## Ti12Cu3Ni in I4/mmm
HSE06 results
calculated band gap: 0.00 eV

## ordered Ge1.5Si1.5N4 in R3, #146, under uniaxial strain of -3% in the [0001] direction
LDA results
calculated band gap: 3.12 eV

## wolframite-type magnesium tungsten oxide, (001) biaxial strain, ε = -0.5%
PBEsol results
calculated band gap: 3.32 eV
lab value: unstrained MgWO4 (P2/c): band gap 4.95 eV (77 K, excitation threshold of thermally stimulated luminescence)

## Zr2OF5 in I4/mmm, #139
LAK results
calculated band gap: 0.00 eV

## NiAs-type magnesium telluride in P63/mmc, #194, (0001) biaxial strain, ε = +4.5%
AM05 results
calculated band gap: 0.53 eV
lab value: unstrained MgTe (phase not stated): band gap 3.5 eV (approximate)

## ordered Cd0.5Zn0.5O in P3m1, #156
HSE06 results
calculated band gap: 1.29 eV

## Ti2PSn in P63/mmc, #194
PBEsol results
calculated band gap: 0.00 eV

## HfTi2PdNi3Sb4 in Pm, #6
PBEsol results
calculated band gap: 0.00 eV

## Hf3TaC2N2 in R-3m, #166
PBEsol results
calculated band gap: 0.00 eV

## TiSnS2Se2 in C2/m, #12, (100)-plane biaxial strain: +1.6%, cell clamped out of plane
HSE06 results
calculated band gap: 0.00 eV

## La2NiCdO6 in R3, #146, R3 ordering, 43% unlike pairs
LDA (VWN) results
calculated band gap: 1.17 eV

## HgP2 in P63/mmc, +2% biaxial strain in the (0001) plane
rev-vdW-DF2 results
remark: doubtful: the gap is so narrow that the bands may be crossed or inverted
calculated band gap: 0.13 eV

## TaCr8 in I4/mmm, #139
v2-sregTM results
calculated band gap: 0.00 eV

## Cs2InF5 in P4/mmm, #123
DD-RSH-CAM results
calculated band gap: 11.15 eV

## C3H5NO2 in P-1, #2
DD-RSH-CAM results
calculated band gap: 9.70 eV

## MgCdGe in F-43m, #216
HISS results
calculated band gap: 0.20 eV

## STO in R-3c, #167
HISS results
remark: doubtful
calculated band gap: 4.13 eV
lab value: SrTiO3 (perovskite): band gap 3.2 eV (indirect, approximate)

## tetragonal barium tungstate, under uniaxial strain of -1.2% in the [001] direction
HSE06 results
calculated band gap: 6.33 eV

## MAX-phase niobium gallium carbide, under uniaxial strain of +0.5% in the [0001] direction
r²SCAN results
calculated band gap: 0.00 eV

## TaMnCoAl in F-43m
HSE03 results
calculated band gap: 1.27 eV

## CoFe in Pmma, #51
PBEsol+SOC results
remark: not the ground state
calculated band gap: 0.00 eV
lab value: CoFe (phase not stated): band gap 0 eV (metallic, no gap)

## MnNiSn in Cmcm, #63
HSE06 results
calculated band gap: 0.00 eV

## coronene (C24H12), 2 GPa
LDA results
calculated band gap: 2.14 eV
lab value: C24H12 (P21/c): optical gap 2.8 eV (film, 100 nm, electron energy-loss spectroscopy)

## Pb2Se3 in C2/c, #15
M06-SX results
calculated band gap: 1.09 eV

## Au7Cu2In2 in Immm, #71, (001)-plane biaxial strain: +3%, cell clamped out of plane
r²SCAN results
calculated band gap: 0.00 eV

## C8H4Br2O2 in C2/c, #15
DD-r²SCANH+SOC results
calculated band gap: 6.16 eV

## WNbSeTe3 in P3m1, #156, [1-100], [11-20] shear strain component = +1.5%
r²SCAN+rVV10 results
calculated band gap: 0.00 eV

## Cd3STe2 in Imm2
HSE06 results
calculated band gap: 1.46 eV

## In2B2NAs3 in Amm2, #38, 3 GPa
PBEsol results
calculated band gap: 0.00 eV

## C8H4N2S2 in P21/c, #14
r²SCAN+D3(BJ) results
calculated band gap: 3.09 eV

## ordered Pb2Cu2Te0.5S0.5Se2 in P-1, #2
HSE06 results
calculated band gap: 0.40 eV

## AgAsF4 in Pmn21, #31
r²SCAN results
calculated band gap: 2.51 eV